First-principles data

| formula | symmetry | system | measured | method | remark | V/N [Å³ per atom] |
|---|---|---|---|---|---|---|
| Cu4 Sn1 Te6 Zr1 | Cm | - | - | DFT (PBEsol) | - | 27.8 |
| Cu1 In1 Sn6 | R-3 | [1-100] axis strained uniaxially by -3.6% | - | optB88-vdW | - | 27.0 |
| O3 P2 | Cmc2₁ | - | O3 P2 (P21/m): volume 16.60 Å³/atom (diffraction) | HSE06 hybrid DFT | doubtful: it relaxed to a cell whose proportions differ from the given one's by over 8% | 18.5 |
| SnTe2 | P21/c | - | - | rev-vdW-DF2 | - | 35.4 |
| Ba3 Co1 La6 Ni2 | P-31m | - | - | MACE-MPA-0 (machine-learned potential) | - | 37.3 |
| SnPb2Si13 | P-42m | -1.2% biaxial strain in the (001) plane | - | PET-MAD-S 1.6 (machine-learned potential) | - | 22.9 |
| Mn14CrCo | P4/mmm | at 4 GPa | - | MEAM (force field) | - | 12.0 |
| Hf1 Se4 Ta1 | P-3m1 | - | - | rev-vdW-DF2 | - | 23.2 |
| Co1 Ga1 Ru1 Ta1 | F-43m | biaxial ε∥ = +2%, (111) plane | - | PET-OMat-S (machine-learned potential) | - | 14.5 |
| Al3 Cu1 Mo2 | P4/mmm | - | - | r2SCAN meta-GGA | - | 14.8 |
| Ca4SSe3 | Cmmm | - | - | DFT-LDA | - | 23.7 |
| Cu1 N1 S1 Ti1 | R-3m | at a pressure of 16 GPa | - | r2SCAN meta-GGA | - | 11.7 |
| ordered In₀.₄Ga₀.₆P₀.₈Sb₀.₂ | R3m | [11-20] axis strained uniaxially by -1.5% | - | PET-MAD-S 1.6 (machine-learned potential) | - | 23.9 |
| Co3 Ni1 | R-3m | biaxial ε∥ = -3%, (0001) plane | - | MACE-MPA-0 (machine-learned potential) | - | 10.5 |
| O1 Ti3 | R32 | at a pressure of 2 GPa | O1 Ti3 (P-31c) at ambient pressure: volume 13.72 Å³/atom (diffraction) | r2SCAN meta-GGA | - | 13.5 |
| Rb4ZnCdGeSn | Cm | Cm order with 100% unlike pairs | - | DFT (PBEsol) | - | 37.0 |
| V3Cr3Sb2 | R32 | - | - | r2SCAN meta-GGA | doubtful: a missing or small moment may come from starting with too little spin, or none | 14.0 |
| C₁₈H₁₂N₂S₂ | P-1 | at a pressure of 4 GPa | - | BEEF-vdW | doubtful: it relaxed to a cell whose proportions differ from the given one's by over 8% | 9.4 |
| Al5 As2 N1 Sb2 | R3m | - | - | HSE06 hybrid DFT | - | 22.7 |
| Pd2 Pt5 Zn1 | I4/mmm | biaxial ε∥ = +2.4%, (100) plane | - | r2SCAN meta-GGA | - | 15.2 |
| Mo1 S4 Sr1 | I4₁/amd | biaxial ε∥ = +3%, (001) plane | - | DFT (PBEsol) | - | 29.4 |
| Cu1 Sr1 | I4/mmm | - | - | MS-B86bl | - | 33.6 |
| C₁₂H₁₀Cl₂HgN₂O₄ | P-1 | biaxial ε∥ = -1.5%, (001) plane | unstrained C12H10Cl2HgN2O4 (P-1): volume 11.63 Å³/atom (298 K, diffraction) | HSE06+D3 | - | 11.1 |
| CI3F3Si | C2/m | - | - | PET-OMAD-S+D3(BJ) (machine-learned potential) | doubtful: it relaxed to a cell whose proportions differ from the given one's by over 8% | 26.4 |